Within DFT (PBEsol), ZrNb₂Mo (Cmmm, #65) (remark: doubtful: the k-mesh, or the interpolation on it, may be too coarse) is found to have a lattice constant a of 4.560 Å and a lattice constant b of 4.561 Å. Within DFT (PBEsol), GaAl3P3As (Pmm2) is found to have a volume of 21 Å³/atom. Li4NCl (R-3m) (-1% biaxial strain in the (0001) plane) was studied in PBE0@PBE, where its calculated band gap equals 3.5 eV. NbMoW₁₀ (P-1, #2) was studied in DFT (PBEsol), where its bulk modulus equals 307 GPa. AcInSe₂ (R-3m, #166) was studied in DFT (r2SCAN), where its formation energy equals -1.5 eV/atom. CdZn₇S₇Se (P3m1, #156) was studied in rMS-RPBEl, where its hole mass (harmonic mean over directions) equals 0.492 m_e. Within rMS-RPBEl, lanthanum disilicide (I4₁/amd, #141) (with the lattice vectors of YSi₂) is found to have a density of states within about 0.2 eV of the Fermi level of 0.388 states/eV per atom. NbCr₂ (Fd-3m, #227) (with the lattice vectors of VCr₂) was studied in DFT (PBEsol), where its density of states within about 0.2 eV of the Fermi level equals 1.129 states/eV per atom and its largest spin moment on one atom equals 0.000 μB. In₅GaSe₆ (Cm, #8) was studied in r²SCAN+D3(BJ), where its volume equals 29 Å³/atom. Within PET-MAD-S 1.6+D3(BJ) (machine-learned potential), Ag₂ZrCl₆ (R-3, #148) ((0001) plane strained biaxially by -1%) is found to have a lowest optical phonon at the zone centre (negative if imaginary) of 37.92 cm⁻¹. Within DFT (PBEsol), Cu₂HgIn₂Se₄S (Cm, #8) is found to have a bulk modulus of 62 GPa. Zr2Fe (Cmcm) was studied in DFT (PBEsol), where its formation energy equals -0.1 eV/atom. Zn₄S₂SeTe (Amm2, #38) was studied in PBEsol+D3(BJ), where its bulk modulus equals 79 GPa. NbNi (P4/mmm, #123) was studied in SOGGA11, where its lowest optical phonon at the zone centre (negative if imaginary) equals 161.0 cm⁻¹. In the lab, unstrained ZrSe3 (P21/m) shows a volume of 23.89 Å³/atom (diffraction). Within rVV10, ZrSe3 (P21/m) (+1% uniaxial strain along [010]) is found to have a volume of 25 Å³/atom. In experiments on unstrained Y2O3 (Ia-3), the band gap is 5.6 eV (approximate). hexagonal yttrium(III) oxide (P-3m1, #164) (+2.25% strain along the [1-100] axis, no transverse cell relaxation) was studied in revTPSS, where its calculated smallest direct gap equals 4.338 eV. Mg₃O₂Se (Cc, #9) was studied in SevenNet-l3i5 (machine-learned potential), where its volume equals 16 Å³/atom. Within mTASK, Na3TaSe2Po2 (Fmm2) is found to have a hole mass (harmonic mean over directions) of 0.453 m_e. Within DFT (PBEsol), GeSi₂C₃ (P3m1, #156) is found to have a calculated band gap of 1.5 eV. Within WC, LiAu₂Sn (Fm-3m, #225) is found to have a volume of 18 Å³/atom. RhPtNiAl3 (P4mm) was studied in SCAN, where its calculated band gap equals 0.0 eV. Within r²SCAN+rVV10+SOC, MgHg2ZnTe4 (R3m) (remark: doubtful: the gap is so narrow that the bands may be crossed or inverted) is found to have a calculated band gap of 0.1 eV. Within DFT (r2SCAN), CdHg3Te4 (Amm2) (+1.8% shear strain between [001] and [100]) is found to have a mean distance to the nearest neighbour of 2.841 Å, a shortest distance from Cd to its first shell of neighbours of 2.836 Å and a longest distance from Cd to its first shell of neighbours of 2.845 Å. CsMgSbCl₆ (P312, #149) was studied in DFT (r2SCAN), where its calculated smallest direct gap equals 3.883 eV.